Calculated properties

Formula, Space group, Case, Theory, Remark, Result, lab value
Ga2AlSb3, No. 44, +3% axial strain in the [100] direction, MACE-MPA-0 (machine-learned potential), -, strain energy E_s 5.538 meV per atom; uniaxial stress (tension positive) 1.959 GPa, -
Y2PCl3, P4/mmm, +1.5% biaxial strain in the (100) plane, MACE-MPA-0 (machine-learned potential), -, strain energy E_s 5.331 meV per atom; half-trace of the in-plane stress tensor (compression negative) 1.978 GPa, -
TiWC, No. 156, -, r2SCAN, -, N(E) within ~0.2 eV of E_F 0.249 states/eV per atom; mean Fermi velocity ⟨v_F⟩ 2.351 10⁵ m/s, -
copper monoxide (CuO), No. 186, -, PBEsol, without LO-TO splitting, highest-frequency Γ mode without LO–TO splitting 513 cm^-1, "CuO (monoclinic (tenorite), C2/c): highest zone-centre phonon 625 cm⁻¹ (powder, 300 K, Raman spectroscopy)"
mercury titanate (HgTiO3), No. 167, -, PBEsol, -, cell length a 5.375 Å; cell parameter along the c axis 13.63 Å; density ρ 8.661 g/cc; average distance from each atom to its closest neighbor 2.027 Å; min. O–1NN distance 1.975 Å; longest O bond length in the first coordination shell 1.975 Å, "a = 5.378, c = 13.604 Å (X-ray diffraction)"
Zn2SSe, No. 115, -1% isotropic strain within the (001) plane, PBE, -, V/N 21.7 Å³ per atom, -
wurtzite GaAs, P63mc, +0.75% uniaxial strain along [0001], r2SCAN, without LO-TO splitting, highest-frequency Γ mode without LO–TO splitting 270 cm^-1, "GaAs (P63mc): highest zone-centre phonon 267 cm⁻¹ (nanostructure, Raman scattering at room temperature)"
In2GaAlSb4, R3m, +3% biaxial strain in the (0001) plane, PET-OMat-S (machine-learned potential), -, V/N 34.8 Å³ per atom, -